Calculated properties

| Compound | Symmetry | Case | observed | Functional | Remark | Result |
|---|---|---|---|---|---|---|
| titanium nitride | - | - | - | r2SCAN-L | - | near-Fermi-level density of states (DOS, window half-width ≈ 0.2 eV) 0.435 states/eV per atom; average Fermi velocity 6.803 10⁵ m/s |
| Al5N4Sb | R3m | - | - | PET-MAD-S 1.6 (machine-learned potential) | doubtful: the cell is unstable against strain in DFT | arithmetic mean of the Voigt and Reuss shear moduli 30.17 GPa; VRH Young's modulus 82.89 GPa; C11 276.3 GPa; C12 103.3 GPa; C13 14.67 GPa; C33 203.3 GPa |
| SrCaBi4O8 | Cm | under biaxial strain of +1.2% in the (100) plane | - | rVV10 | - | E(ε) − E(0) 1.309 meV/atom; mean in-plane normal stress in the tension-positive convention 0.974 GPa |
| BaMgCu2Si2 | P-3m1 | - | - | HSE06 | - | theoretical VBM–CBM gap 0.00 eV |
| HgZnCdSe3 | Cc | uniaxial strain ε = +2% along [010] | - | HSE06 | - | theoretical smallest valence-to-conduction band gap at the same k-point 1.032 eV; E(ε) − E(0) 1.860 meV/atom; uniaxial stress σ (positive in tension) 1.107 GPa |
| CoAgInSe3 | Cm | - | - | r2SCAN | not the ground state | formation energy per atom -0.44 eV/atom |
| ordered MgSe0.125Te0.875 | P3m1 | - | - | PET-OMat-S (machine-learned potential) | - | mean atomic volume 33.5 Å³/atom |
| Hf2NiAl3 | R-3m | - | - | HSE06 | - | near-Fermi-level density of states (DOS, window half-width ≈ 0.2 eV) 0.520 states/eV per atom |
| Ni3PtAl4 | Pmmm | on the lattice of Ru3PtAl4 | - | HSE12s | - | theoretical VBM–CBM gap 0.00 eV |
| CsMgP | P4/nmm | - | - | PBEsol | doubtful: two programs disagree under PBEsol | κL,c(300 K) 1.010 W/mK |
| LuSc2InN4 | P4/mmm | - | - | PBEsol | - | me* 0.28 m₀ |
| Lu2C3N6 | R32 | under biaxial strain of +0.75% in the (10-10) plane | unstrained Lu2C3N6 (R32): volume 15.16 Å³/atom (293 K, diffraction) | PBEsol | - | mean atomic volume 15.1 Å³/atom |